Simulation summary

At the r²SCAN+D3 level, alane (AlH3) (space group No. 167) shows a cell length a of 4.379 Å and a lattice constant c of 11.719 Å. When it is measured, a = 4.449, c = 11.804 Å (α).

At the RPBE level, A15 Nb3Ge (space group Pm-3n) shows a cell length a of 5.193 Å. In the lab, Nb3Ge (Pm-3n) shows a = 5.143 Å (A15, CVD, unirradiated, about 76 at% Nb, X-ray diffraction).

At the r²SCAN+D3 level, BGO (Bi4Ge3O12) (space group No. 220) shows a cell length a of 10.483 Å. In experiments on Bi4Ge3O12 (I-43d), a = 10.52 Å.

At the vdW-DF3-opt2 level, phosphoric acid (H3PO4) (space group No. 14) shows a cell length a of 5.753 Å, a lattice parameter b of 4.764 Å, a lattice constant c of 11.421 Å and a β of 95.19 deg.

According to PBE, corundum-type titanium sesquioxide (space group No. 167) has a cell length a of 5.101 Å and a lattice constant c of 13.999 Å. When it is measured, a = 5.149, c = 13.642 Å (corundum, 298 K).

According to vdW-DF3-opt2, CsCl-type YRh has a cell length a of 3.403 Å. In the lab, it shows a = 3.409 Å.

At the HSEsol level, BaCuTeF (space group P4/nmm) shows a cell length a of 4.378 Å and a lattice constant c of 9.301 Å. Measurements on it find a = 4.43, c = 9.371 Å (cell quoted from ICSD entry 245624).

At the BLYP level, Mo5Ge3 (space group P63/mcm) shows a cell length a of 7.563 Å and a lattice constant c of 5.236 Å.

According to vdW-DF2, Pd2ZrGa (space group No. 225) has a cell length a of 6.642 Å. As measured, it has a = 6.375 Å (polycrystal, powder XRD).

At the PBE+D3 level, alpha-rhodium sesquioxide shows a cell length a of 5.151 Å and a lattice constant c of 13.909 Å. In experiments on Rh2O3 (R-3c), a = 5.11, c = 13.83 Å (D5_1 type (corundum)).

At the r²SCAN+D3 level, PbFCl-type strontium chlorofluoride shows a cell length a of 4.104 Å and a lattice constant c of 6.944 Å. In the lab, it shows a = 4.11 Å (E0_1 type).

According to PBEsol, europium(II) tungstate (EuWO4) (space group No. 88) has a cell length a of 5.330 Å and a lattice constant c of 11.549 Å. In experiments on it, a = 5.411, c = 11.936 Å (scheelite type).